{"formula": "PdPtSTe", "sg": "Pmm2", "xc": "r2SCAN", "remark": "doubtful: it includes the strain energy of another functional's geometry", "formation energy [eV/atom]": -0.35}
{"formula": "WTaSe3Te", "sg": "P3m1, no. 156", "case": "[11-20] axis strained uniaxially by -2.4%", "xc": "optB86b-vdW", "DOS within ~0.2 eV of E_F [states/eV per atom]": 0.668}
{"formula": "Ta3Nb5N8", "sg": "Imm2", "case": "+2.4% uniaxial strain along [001]", "xc": "PBE", "volume per atom [Å^3/atom]": 10.9}
{"formula": "neodymia (Nd2O3)", "sg": "P-3m1, no. 164", "xc": "SevenNet-0 (machine-learned potential)", "volume per atom [Å^3/atom]": 15.7, "measured": "Nd2O3 (P321): volume = 15.35 Å³/atom (diffraction)"}